How well do first-principles methods describe UIr2 (Fd-3m)?

Debye temperature. Calculations give 308.4 K with PBEsol+D3(BJ), 296.9 K with DFT (PBEsol) and 290 K with r2SCAN meta-GGA. Measurements give 227 K (MgCu2 type, polycrystal, calorimetric, low-temperature specific heat).

Density. Calculations give 19.39 g/cm³ with DFT (PBE), 19.38 g/cm³ with r2SCAN meta-GGA and 20.15 g/cm³ with DFT (PBEsol). In the lab it is 19.62 g/cm³ (MgCu2 type (C15), 293 K, X-ray powder diffraction).

Volume. Calculations give 17.74 Å³/atom with PET-OMat-S (machine-learned potential), 17.56 Å³/atom with CHGNet 0.3.0 (machine-learned potential), 17.1 Å³/atom with DFT (PBEsol), 16.63 Å³/atom with PBEsol+D3(BJ), 17.77 Å³/atom with DFT (PBE), 17.78 Å³/atom with r2SCAN meta-GGA and 17.82 Å³/atom with SevenNet-l3i5 (machine-learned potential). Experiment gives 17.64 Å³/atom (diffraction).

Lattice constant a. Calculations give 7.431 Å with DFT (PBEsol). Measurements give 7.509 Å (MgCu2 type (C15), 293 K, X-ray powder diffraction), 7.495 Å (C15) and 7.496 Å (MgCu2 type).

Band gap. Calculations give 0.00 eV with optPBE-vdW, 0.00 eV with DFT (PBE), 0.00 eV with mBEEF, 0.00 eV with HSE03, 0.00 eV with r2SCAN+SOC, 0.00 eV with DFT (PBEsol), 0.00 eV with r2SCAN meta-GGA, 0.00 eV with DFT-LDA, 0.00 eV with HSE06 hybrid DFT, 0.00 eV with PBEsol+D3(BJ) and 0.00 eV with WC. Experiment gives 0 eV (a metal, no gap).